We ran MACE-MPA-0 (machine-learned potential) on Hg2ZnSTe2 (space group P3m1) (at the lattice parameters of CdHg2STe2) and found that its elastic constant C44 is 13.88 GPa, its Poisson's ratio (Hill average) is 0.279, its longitudinal speed of sound in a polycrystal is 2.821 km/s, its transverse speed of sound in a polycrystal is 1.561 km/s and its elastic Debye temperature is 160.3 K.

We ran CHGNet 0.3.0 (machine-learned potential) on IrCoSr3O6 (space group R-3c) and found that its elastic constant C44 is 26.46 GPa, its Poisson's ratio (Hill average) is 0.349, its longitudinal speed of sound in a polycrystal is 4.421 km/s, its transverse speed of sound in a polycrystal is 2.127 km/s and its elastic Debye temperature is 296.1 K.

We ran r2SCAN meta-GGA on ZnTi3 (space group Pm-3m) and found that its elastic constant C44 is 62.35 GPa, its Poisson's ratio (Hill average) is 0.292, its longitudinal speed of sound in a polycrystal is 5.933 km/s, its transverse speed of sound in a polycrystal is 3.217 km/s and its elastic Debye temperature is 424.1 K.

We ran CHGNet 0.3.0 (machine-learned potential) on NiLiO2 (space group P4/mmm) and found that its elastic constant C44 is 45.98 GPa, its Poisson's ratio (Hill average) is 0.352, its longitudinal speed of sound in a polycrystal is 5.839 km/s, its transverse speed of sound in a polycrystal is 2.790 km/s and its elastic Debye temperature is 460.4 K.

We ran DFT (PBE) on Zn5HgSe2Te4 (space group P3m1) (remark: doubtful) and found that its elastic constant C44 is 17.00 GPa, its Poisson's ratio (Hill average) is 0.319, its longitudinal speed of sound in a polycrystal is 3.438 km/s, its transverse speed of sound in a polycrystal is 1.774 km/s and its elastic Debye temperature is 193.2 K.

We ran PET-OMat-S (machine-learned potential) on AlGaInP3 (space group P3m1) (at the lattice parameters of InGaAlAs3) and found that its elastic constant C44 is 32.24 GPa, its Poisson's ratio (Hill average) is 0.139, its longitudinal speed of sound in a polycrystal is 5.116 km/s, its transverse speed of sound in a polycrystal is 3.311 km/s and its elastic Debye temperature is 367.0 K.

We ran rev-vdW-DF2 on BP (space group P63/mmc) (remark: doubtful) and found that its elastic constant C44 is 7.67 GPa and its Poisson's ratio (Hill average) is 0.226. Measurements on BP (F-43m) find a Poisson's ratio of 0.15 (polycrystal, derived from nanoindentation modulus and X-ray bulk modulus).

We ran PET-OMat-S (machine-learned potential) on SnC (space group R-3m) and found that its elastic constant C44 is 37.04 GPa.

We ran SevenNet-0 (machine-learned potential) on Bi4MnHfCa2 (space group P-4m2) and found that its elastic constant C44 is 10.88 GPa.

We ran DFT (PBE) on ordered In0.5Ga0.5Sb (space group P3m1) (remark: doubtful) and found that its elastic constant C44 is 18.41 GPa, its Poisson's ratio (Hill average) is 0.261, its Vickers hardness (empirical estimate) is 3.381 GPa, its longitudinal speed of sound in a polycrystal is 3.602 km/s, its transverse speed of sound in a polycrystal is 2.047 km/s and its elastic Debye temperature is 210.7 K.

We ran SevenNet-0 (machine-learned potential) on Zn2CuO3 (space group P3m1) and found that its elastic constant C44 is 23.58 GPa, its Poisson's ratio (Hill average) is 0.397, its longitudinal speed of sound in a polycrystal is 5.484 km/s, its transverse speed of sound in a polycrystal is 2.268 km/s and its elastic Debye temperature is 332.4 K.

When In5P3As2 (space group R3m) is calculated with PET-OMat-S (machine-learned potential), the elastic constant C44 is 25.33 GPa.

We ran r2SCAN meta-GGA on SnMgN2 (space group R3m) and found that its elastic constant C44 is 50.18 GPa, its Poisson's ratio (Hill average) is 0.291, its longitudinal speed of sound in a polycrystal is 6.479 km/s, its transverse speed of sound in a polycrystal is 3.516 km/s and its elastic Debye temperature is 483.8 K.

When CoMgO2 (space group P3m1) is calculated with PET-OMat-S (machine-learned potential) (remark: not the ground state), the elastic constant C44 is 36.77 GPa.

When CdMnC2O6 (space group R-3) (at the lattice parameters of MnFeC2O6) is calculated with DFT (PBEsol), the elastic constant C44 is 52.42 GPa, the largest spin moment on one atom is 3.992 μB, the Poisson's ratio (Hill average) is 0.375, the longitudinal speed of sound in a polycrystal is 6.801 km/s, the transverse speed of sound in a polycrystal is 3.041 km/s and the elastic Debye temperature is 479.4 K.

When GaBi2ScO6 (space group R-3) is calculated with MACE-MPA-0 (machine-learned potential), the elastic constant C44 is 40.77 GPa, the Poisson's ratio (Hill average) is 0.255, the longitudinal speed of sound in a polycrystal is 4.679 km/s, the transverse speed of sound in a polycrystal is 2.685 km/s and the elastic Debye temperature is 373.9 K.

When Al5Sb3As2 (space group I-4m2) is calculated with PET-MAD-S 1.6 (machine-learned potential), the elastic constant C44 is 43.61 GPa, the Poisson's ratio (Hill average) is 0.256, the Vickers hardness (empirical estimate) is 5.001 GPa, the longitudinal speed of sound in a polycrystal is 5.003 km/s, the transverse speed of sound in a polycrystal is 2.866 km/s and the elastic Debye temperature is 316.9 K.

We ran GFN1-xTB (tight binding) on MoTi4C5 (space group R-3m) and found that its elastic constant C44 is 130.8 GPa.

We ran PET-OMAD-S (machine-learned potential) on ordered HgS0.25Se0.25Te0.5 (space group R3m) and found that its elastic constant C44 is 10.40 GPa, its Poisson's ratio (Hill average) is 0.375, its longitudinal speed of sound in a polycrystal is 2.781 km/s, its transverse speed of sound in a polycrystal is 1.244 km/s and its elastic Debye temperature is 133.4 K.

We ran PET-OMat-S (machine-learned potential) on Ag3Se2 (space group P-421m) and found that its elastic constant C44 is 8.69 GPa, its Poisson's ratio (Hill average) is 0.408, its longitudinal speed of sound in a polycrystal is 3.153 km/s, its transverse speed of sound in a polycrystal is 1.244 km/s and its elastic Debye temperature is 146.1 K.

We ran PET-OMAD-S (machine-learned potential) on Mg2CdSbCl3 (space group P4/mmm) and found that its elastic constant C44 is 23.23 GPa.

When Sc2ZnO4 (space group Fd-3m) is calculated with DFT (PBE), the elastic constant C44 is 87.53 GPa, the Poisson's ratio (Hill average) is 0.286, the longitudinal speed of sound in a polycrystal is 7.617 km/s, the transverse speed of sound in a polycrystal is 4.172 km/s and the elastic Debye temperature is 600.9 K.

We ran PET-OMAD-S (machine-learned potential) on MoTiHfN3 (space group P3m1) and found that its elastic constant C44 is 158.8 GPa, its Poisson's ratio (Hill average) is 0.364, its longitudinal speed of sound in a polycrystal is 5.997 km/s, its transverse speed of sound in a polycrystal is 2.771 km/s and its elastic Debye temperature is 427.9 K.

We ran SevenNet-l3i5 (machine-learned potential) on Cd4Se3Te (space group P3m1) and found that its elastic constant C44 is 11.04 GPa, its Poisson's ratio (Hill average) is 0.361, its longitudinal speed of sound in a polycrystal is 3.251 km/s, its transverse speed of sound in a polycrystal is 1.516 km/s and its elastic Debye temperature is 160.9 K.

When MoSeTe (space group P-6m2) is calculated with PET-OMat-S+D3(BJ) (machine-learned potential), the elastic constant C44 is 20.72 GPa and the Poisson's ratio (Hill average) is 0.245.

When NbCs3O8 (space group I-42m) is calculated with MACE-MPA-0 (machine-learned potential), the elastic constant C44 is 11.39 GPa, the Poisson's ratio (Hill average) is 0.326, the longitudinal speed of sound in a polycrystal is 3.339 km/s, the transverse speed of sound in a polycrystal is 1.698 km/s and the elastic Debye temperature is 208.8 K.

When CaPbSb4O12 (space group P-31m) is calculated with MACE-MPA-0 (machine-learned potential), the elastic constant C44 is 37.68 GPa.

When PbCdTe2 (space group R-3m) is calculated with PET-OMAD-S (machine-learned potential), the elastic constant C44 is 24.58 GPa, the Poisson's ratio (Hill average) is 0.299, the longitudinal speed of sound in a polycrystal is 3.010 km/s, the transverse speed of sound in a polycrystal is 1.611 km/s and the elastic Debye temperature is 172.5 K.

We ran PET-OMat-S (machine-learned potential) on Lu2SbBi (space group R-3m) and found that its elastic constant C44 is 42.89 GPa, its Poisson's ratio (Hill average) is 0.275, its longitudinal speed of sound in a polycrystal is 3.136 km/s, its transverse speed of sound in a polycrystal is 1.748 km/s and its elastic Debye temperature is 187.8 K.

When Ni6PtPd (space group P4/mmm) is calculated with PET-OMat-S (machine-learned potential), the elastic constant C44 is 113.2 GPa, the Poisson's ratio (Hill average) is 0.312, the longitudinal speed of sound in a polycrystal is 5.241 km/s, the transverse speed of sound in a polycrystal is 2.739 km/s and the elastic Debye temperature is 397.8 K.

When LaIn3 (space group P4/mmm) (at the lattice parameters of Li3La) is calculated with r2SCAN meta-GGA, the elastic constant C44 is 15.32 GPa, the Poisson's ratio (Hill average) is 0.292, the longitudinal speed of sound in a polycrystal is 3.275 km/s, the transverse speed of sound in a polycrystal is 1.775 km/s and the elastic Debye temperature is 194.6 K. As measured, unstrained LaIn3 (Pm-3m) has a Debye temperature of 194 K (calorimetric, specific heat at 1.5-4.2 K).

When SnSrPCl (space group R3m) is calculated with PET-OMat-S (machine-learned potential) (remark: doubtful: it relaxed to a cell whose proportions differ from the given one's by over 8%), the elastic constant C44 is 15.54 GPa.